DFT results

## Cs₂PbF₂At₂ in I4/mmm, external pressure of 1.5 GPa
GGA-PBEsol results
computed E_g (direct): 2.722 eV

## Al₂B₂P₃As in P3m1
r2SCAN+D3(BJ) results
computed E_g (direct): 0.587 eV

## half-Heusler TaIrGe, in the unit cell of TaIrSi
LDA results
computed E_g (direct): 1.551 eV

## ScAuO₂ in P6₃/mmc
GGA-PBEsol results
computed E_g (direct): 1.930 eV

## Mg₆SSe₂Te₃ in Pm
PBE0 results
computed E_g (direct): 3.498 eV

## YSc₂InN₄ in P4/mmm, (001)-plane biaxial strain: +1%
LDA results
computed E_g (direct): 0.355 eV

## In₃Al₂P₃As₂ in R3m
PBE0 results
computed E_g (direct): 2.108 eV

## InAl₂NAs₂ in P3m1, (0001)-plane biaxial strain: +3%
SCAN0 results
computed E_g (direct): 1.028 eV
E_strained − E_unstrained: 19.78 meV/atom
mean biaxial stress (tension positive): 5.534 GPa

## CaO, uniaxially strained by +3% along [110]
GLLB-SC results
computed E_g (direct): 7.524 eV
measured: unstrained CaO (Fm-3m): smallest direct gap = 7.08 eV (assigned to Γ though others put the least direct gap at X, at an unstated temperature)

## ordered MgS₀.₅Te₀.₅ in P3m1
Hartree-Fock results
computed E_g (direct): 7.914 eV

## PdSeO4 in C2/c
DSH results
computed E_g (direct): 5.534 eV

## LuAlTa₂O₈ in Cmmm
RS-DDH results
computed E_g (direct): 4.448 eV

## Ca₂PH in P3̄m1
r²SCAN results
computed E_g (direct): 1.372 eV

## K₂CaIBr₃ in Cm
HSE results
computed E_g (direct): 4.634 eV

## Cs₂HgPo₂ in C2/m, uniaxially strained by +1.5% along [001], zero transverse strain
EV93 results
computed E_g (direct): 1.526 eV

## NaAgMgSiTe₄ in I4̄
HSE results
computed E_g (direct): 2.461 eV

## MgSe in R3m, uniaxially strained by +3% along [11̄00], zero transverse strain
r²SCAN results
computed E_g (direct): 3.148 eV
measured: unstrained MgSe (zinc blende, F-43m): band gap = 4.05 eV (300 K)

## MgLu₂GeO₆ in R3
HSE results
computed E_g (direct): 6.101 eV

## SrAl2Te4 in I422, -1.5% biaxial strain in the (001) plane
HSE results
computed E_g (direct): 2.301 eV

## InAl₅N₆ in P31m
LAK results
computed E_g (direct): 4.055 eV

## In₄GaAl₃P₈ in I4̄m2
HSE results
computed E_g (direct): 2.151 eV
direction-averaged hole mass m_h (harmonic mean): 0.262 m_0

## TaRuP in F-43m, on the lattice of TaRuAs
SCAN+rVV10 results
computed E_g (direct): 1.308 eV

## Cd₅HgSTe₅ in P3m1
GGA-PBEsol results
remark: doubtful: the gap is so narrow that the bands may be crossed or inverted
computed E_g (direct): 0.046 eV

## InAl5P6 in C222
DD-RSH-CAM results
computed E_g (direct): 2.544 eV

## CdIn₂GeN₄ in I4̄2m, in the unit cell of ZnIn₂GeN₄
HISS+SOC results
computed E_g (direct): 2.265 eV

## trigonal Se, (101̄0)-plane biaxial strain: -1.5%
r2SCAN+D3(BJ) results
computed E_g (direct): 1.483 eV
measured: unstrained Se (P3221): smallest direct gap = 1.95 eV (at an unstated temperature)

## CaCdZn₂Te₄ in P4̄m2
PBE0 results
computed E_g (direct): 2.657 eV

## In₂GaAlP₄ in Cm, -3.6% (100) biaxial strain, out-of-plane dimension fixed
GW (G0W0 from HSE06) results
computed E_g (direct): 2.080 eV

## SrGe₂S₃ in P3̄m1
QSGW results
computed E_g (direct): 1.455 eV

## Cd5SSe4 in R3m
HSE results
computed E_g (direct): 1.511 eV
direction-averaged hole mass m_h (harmonic mean): 0.300 m_0

## Ag₃NbSeTe₃ in R3m
HSE results
computed E_g (direct): 0.766 eV

## Ba₂MgSe₂I₂ in I4/mmm
LDA results
computed E_g (direct): 2.083 eV